Simulation summary

r2SCAN+D3(BJ) gives monoclinic indium gallium selenide (InGaSe2) (Pm) a directional harmonic mean hole mass ⟨1/m_h*⟩⁻¹ of 0.222 m_e.

r²SCAN gives tetragonal zinc cadmium oxide (ZnCdO2) (P4/mmm) a density of 7.528 g/cm^3, a mean nearest-neighbour (NN) spacing of 2.258 Å, an average distance between Cd and its 6 nearest neighbours of 2.262 Å and an average distance between Zn and its 6 nearest neighbours of 2.262 Å.

GGA-PBEsol predicts that the (11-20) surface of CdSnP2 (P3m1) (8.3 Å film) has a mean nearest-neighbour (NN) spacing of 2.473 Å, a slab thickness d between the centres of the outermost atoms of 7.110 Å and a shortest interatomic distance of 2.396 Å.

vdW-DF predicts that La substituting for Ca in SrCaTi2O6 (I-42m) (1 in 4) has a calculated largest spacing between adjacent energy levels near the Fermi level of 2.314 eV and a calculated energy gap between occupied and unoccupied states of 0.000 eV.

PBE+D3(BJ) gives a neutral Cd-site vacancy (site 5 of 6) in monoclinic Cd6S3Se2Te (Cm) (36-atom simulation cell, with respect to the elemental phases) (remark: doubtful: it includes the strain energy of another functional's geometry) a ΔE_f of 2.84 eV.

GGA-PBE gives a neutral H interstitial in w-BN (P63mc) (36-atom cell, B-rich) (remark: doubtful: it includes the strain energy of another functional's geometry) a ΔE_f of 5.43 eV.

HSE03 gives a tetragonal HfO2(100) slab (3.6 Å thick film) an electron affinity of 1.70 eV. When HfO2 (phase not stated) is measured, the electron affinity is 2.7 eV.

GGA-PBEsol gives the (110) surface of orthorhombic NbPt2Al3 intermetallic (Pmc2_1) (11.2 Å thick film) a calculated E_gap of 0.00 eV.

GGA-PBE predicts that rhombohedral As3In5P2 (R3m) has an a-axis lattice constant of 4.309 Å, a lattice parameter c of 52.78 Å, a density of 5.054 g/cm^3, a mean nearest-neighbour (NN) spacing of 2.619 Å and a shortest interatomic distance of 2.584 Å.

MACE-MPA-0 (machine-learned potential) gives InAl3O6 (R3) a bulk modulus B_0 of 202 GPa.

HSE06@PBE gives an orthorhombic BiCdClS2(001) slab (Pnma) (18.8 Å thick film) a calculated lowest direct bandgap of 1.864 eV.

PBE+D3 predicts that a rhombohedral BrCl2ISr2(11-20) slab (R3m) (7.2 Å thick film) has an electron affinity of 2.12 eV.

r²SCAN predicts that a Zr substitutional on In in tetragonal indium aluminum nitride (InAlN2) (I-42d) (1/8 substitution) has an a-axis lattice constant of 4.723 Å, a lattice parameter c of 9.206 Å, an average of the 4 shortest interatomic distances from the doping site of 2.094 Å and a change in cell volume per atom of 0.916 %.

GGA-PBE gives Cr2VTe4 (C2/m) an a-axis lattice constant of 13.99 Å, a b of 4.012 Å, a lattice parameter c of 6.981 Å, a density of 6.431 g/cm^3, a mean nearest-neighbour (NN) spacing of 2.748 Å and a conventional unit cell angle β of 118.7 °.

GGA-PBE gives trigonal vanadium selenide (VSe2) (P-3m1) (remark: not the ground state) a calculated E_gap of 0.00 eV.

r²SCAN predicts that a trigonal C2GePb3(11-20) slab (P3m1) (8.0 Å thick film) (remark: doubtful: it includes the strain energy of another functional's geometry) has a surface energy per unit area of 0.61 J/m2.

r²SCAN gives neutral antisite Mo on the Ti sublattice in orthorhombic titanium molybdenum nitride (TiMoN2) (Pmm2) (32-atom simulation cell, with respect to the elemental phases) a ΔE_f of 2.57 eV.

HSE predicts that the (010) surface of příbramite (CuSbSe2) (10.1 Å thick film) has an electron affinity of 4.44 eV. In experiments on CuSbSe2 (Pnma), the electron affinity is 3.84 eV (hydrazine solution-processed film, from valence band edge plus gap).

LDA predicts that the (11-20) surface of trigonal magnesium cadmium telluride (MgCdTe2) (P3m1) (6.9 Å thick film) has an electron affinity of 3.80 eV.

GGA-PBE predicts that the (010) surface of orthorhombic yttrium scandium indium nitride (YScInN3) (Imm2) (4.7 Å thick film) has an electron affinity of 2.50 eV.

GGA-PBE predicts that a (001) film of nickel phosphide (NiP2) (thickness of about 14 Å, with substitution of the outermost P by Se) has a DOS near E_F (about ±0.2 eV) of 0.348 states/eV per atom.

r²SCAN gives an O substitutional on C in CHf2Sn MAX phase (P6_3/mmc) (1/8 substitution) (remark: doubtful) a substitution energy E_sub of -2.16 eV.

GGA-PBEsol predicts that the (0001) surface of hexagonal La2O3 (P-3m1) (6.0 Å film) has a mean nearest-neighbour (NN) spacing of 2.406 Å, a slab thickness d between the centres of the outermost atoms of 4.154 Å and a shortest interatomic distance of 2.333 Å.

optB86b-vdW gives a cristobalite-like GeSe2(110) slab (I-42d) (6.1 Å thick film) a calculated E_gap of 1.42 eV. As measured, bulk GeSe2 (P21/c) has a band gap of 2.74 eV (at an unstated temperature).